Computed values

- CsRb₂MgBr₅ (Immm, orthorhombic): r2SCAN meta-GGA lowest zone-centre optic mode frequency (negative when imaginary) 39.29 1/cm, direction-averaged optical dielectric constant 2.655, long-wavelength index of refraction (isotropic average) 1.629
- InB₃P₂Sb₂ (P3m1, trigonal): DFT (PBEsol) elastic modulus C33 255.6 GPa, elastic modulus C44 54.00 GPa, Poisson's ratio (Voigt–Reuss–Hill average) 0.255, empirically estimated Vickers hardness 8.508 GPa, longitudinal wave speed cL in a polycrystal 5.694 km/s, speed of sound (shear waves, polycrystal) 3.265 km/s
- Hf₂PdAu₃ (P4mm, tetragonal): WC mean density of states in a window of roughly ±0.2 eV centred on EF 0.297 states/eV per atom
- Li₂GaBS₄ (I4̄, tetragonal), lattice fixed to that of Li₂ScBS₄: DFT (PBEsol) (remark: without LO-TO splitting) highest optical phonon frequency at Γ 583 1/cm
- HfWO4 (I41md): HSE06 hybrid DFT volume per atom 11.8 Å^3/atom
- Mo₃SSe₄Te (Cm, monoclinic), -1.2% (100) biaxial strain: rVV10 (remark: without LO-TO splitting) highest optical phonon frequency at Γ 375 1/cm
- Ag10InSn (C2/m): r2SCAN meta-GGA volume per atom 18.1 Å^3/atom
- PtS₂ (Fd3̄m, cubic): DFT (PBEsol) volume per atom 20.6 Å^3/atom; vs lab value: PtS2 (P-3m1): volume 18.26 Å³/atom (diffraction)
- Al (P6/mmm, hexagonal): DFT (PBEsol) volume per atom 16.9 Å^3/atom; vs lab value: Al (Fm-3m): volume 16.60 Å³/atom (diffraction)
- Mg5CdS2Se2Te2 (P1): HSE06 hybrid DFT ΔEf -1.21 eV atom⁻¹
- PdNiCuSi (I4̄m2, tetragonal): MACE-MPA-0 (machine-learned potential) lowest zone-centre optic mode frequency (negative when imaginary) 91.05 1/cm
- Na₂PbSnCl₆ (R3, rhombohedral): PET-MAD-S 1.6 (machine-learned potential) elastic modulus C44 6.58 GPa, Poisson's ratio (Voigt–Reuss–Hill average) 0.360, longitudinal wave speed cL in a polycrystal 2.618 km/s, speed of sound (shear waves, polycrystal) 1.223 km/s, elastic-constant Debye temperature TD 133.9 K